Computed values

compound & symmetry & case & experiment & method & K$_{0}$ [GPa] \\
\hline
wurtzite AlN & - & at 20 GPa & AlN (wurtzite, P63mc) at ambient pressure: bulk modulus = 207.9 GPa & PET-OMAD-S (machine-learned potential) & 272 \\
W$_{2}$TaMo & P4/mmm, tetragonal & - & - & EAM (force field) & 265 \\